Calculated properties

Compound	Symmetry	System	Theory	Remark	Result	measured
ordered In₀.₈Al₀.₂As₀.₂Sb₀.₈	R3m	-	PET-MAD-S 1.6 (machine-learned potential)	-	formation energy from the elements -0.24 eV/atom	-
Li2SnI6	R-3	-	r2SCAN+rVV10+SOC	-	calculated bandgap energy 0.97 eV	-
Ti₃TaS₄Se₄	P3m1	keeping the TaMo₃S₄Se₄ lattice	rVV10	-	lowest ω_opt(Γ) (< 0 if imaginary) 12.26 cm-1	-
BiY₄AsO₄	Cmmm	-	GGA-PBEsol	-	B0 79 GPa	-
Cu₂PtMn	I4/mmm	-	GGA-PBEsol	-	total magnetic moment per atom 1.01 Bohr magnetons per atom	-
CdBeSi₂P₄	I4̄	-	HSE	-	calculated bandgap energy 2.06 eV	-
ordered Sc₀.₇₅Al₀.₂₅N	I4/mmm	-	mBEEF	-	mean atomic volume 10.8 Å³/atom	-
Mg2Cd3S4Se	R3m	-0.75% biaxial strain in the (10-10) plane	MACE-MPA-0 (machine-learned potential)	-	strain energy per atom 0.635 meV/atom; ⟨σ∥⟩ (tension positive) -0.523 GPa	-
GaAg₅Ca	I4̄m2	-	PET-OMAD-S (machine-learned potential)	-	formation energy from the elements -0.19 eV/atom	-
Pd₃MoTi₄	P4/mmm	-	GGA-PBEsol	without LO-TO splitting	highest phonon wavenumber at q = 0 (without LO–TO splitting) 303 cm-1	-
RbCsSbF₅	Amm2	-	G0W0+BSE	-	lowest direct exciton binding energy 1.617 eV; photon energy of the first optically allowed exciton resonance 6.225 eV; refractive index n at 589 nm with electron-hole interaction 1.588	-
3R-tungsten disulfide	-	under +6.75% shear between [112̄0] and [0001]	MACE-MPA-0+D3(BJ) (machine-learned potential)	without LO-TO splitting	highest phonon wavenumber at q = 0 (without LO–TO splitting) 428 cm-1	unstrained WS2 (P63/mmc): highest zone-centre phonon = 438.3 cm⁻¹ (powder, 300 K, infrared reflectance)
Ni2CuAl	Pmmm	-	AM05	-	mean atomic volume 11.2 Å³/atom	-
Rb₃ClBr₂	Immm	-	GGA-PBEsol	-	one-third of the trace of the high-frequency dielectric tensor 2.526; polarization-averaged long-wavelength refractive index 1.589	-
V₂TaSiC₄	P3m1	ε_biax = -2% in the (101̄0) plane	r²SCAN	-	lowest ω_opt(Γ) (< 0 if imaginary) 77.49 cm-1	-
ScSeO₃Cl	P2₁/m	-	SevenNet-l3i5 (machine-learned potential)	-	G_VRH 20.66 GPa; modulus of elasticity (Hill average) 54.48 GPa; ω_max(Γ) of the simulation cell 836.4 cm-1; Poisson's ratio νH in the Hill approximation 0.319; speed of sound (longitudinal, polycrystalline) 4.937 km/s; transverse elastic wave velocity in the polycrystal 2.548 km/s	-
ordered Cs₀.₅Rb₀.₅AgBr₀.₅Cl₁.₅	Cm	-	r2SCAN+rVV10	doubtful: it includes the strain energy of another functional's geometry	formation energy from the elements -1.43 eV/atom	-
ordered CdSn₀.₅Ge₀.₅P₂	I4̄	ε_biax = +3.6% in the (100) plane	MACE-MPA-0+D3(BJ) (machine-learned potential)	-	strain energy per atom 12.43 meV/atom; ⟨σ∥⟩ (tension positive) 2.288 GPa	-
H₂GaBr₅	P1	-	MGGAC	-	electron effective mass 1.12 m_e	-
LaLuZrGa2	I-4m2	-	HSE	-	B0 68 GPa	-
ordered Cs₀.₅Rb₀.₅InI₃	Cm	-	PET-OMAD-S+D3(BJ) (machine-learned potential)	without LO-TO splitting	highest phonon wavenumber at q = 0 (without LO–TO splitting) 199 cm-1	-
TiAl5	Amm2	-	HSE	-	calculated bandgap energy 0.00 eV	-
AlGa₅P₄As₂	P3m1	uniaxially strained by +1% along [112̄0]	PET-OMat-S (machine-learned potential)	-	strain energy per atom 0.690 meV/atom; stress along the uniaxial loading direction (positive for tension) 1.008 GPa	-
VRuNi2	P4/mmm	-	MACE-MPA-0 (machine-learned potential)	-	lowest ω_opt(Γ) (< 0 if imaginary) 141.1 cm-1	-
Sn₂V₆O	Fm3̄m	-	GGA-PBEsol	doubtful: the cell is unstable against strain in DFT	C11 -26.57 GPa; C12 296.2 GPa; C44 46.00 GPa	-
AlB2-type niobium diboride	-	-	OFR2	-	mean atomic volume 9.2 Å³/atom	-
sodium hydrogen selenide	P2₁/m	-	LDA	-	calculated bandgap energy 2.18 eV	-
CaPb2SnTe4	P4/mmm	+2.4% biaxial strain in the (001) plane, other dimensions held	LDA	-	calculated bandgap energy 0.64 eV	-
BeZnSe2	I-42d	-	HSE	-	formation energy from the elements -0.89 eV/atom	-
silver diphosphide	P2₁/c	ε_biax = +1% in the (100) plane	r²SCAN	-	strain energy per atom 1.634 meV/atom; ⟨σ∥⟩ (tension positive) 1.363 GPa	-
MoSi₅C₆	P3m1	-	MACE-MPA-0 (machine-learned potential)	-	formation energy from the elements -0.14 eV/atom	-
aluminum nitride	R3m	uniaxially strained by -1.6% along [0001]	MEAM (force field)	-	strain energy per atom 2.068 meV/atom; stress along the uniaxial loading direction (positive for tension) -3.915 GPa	-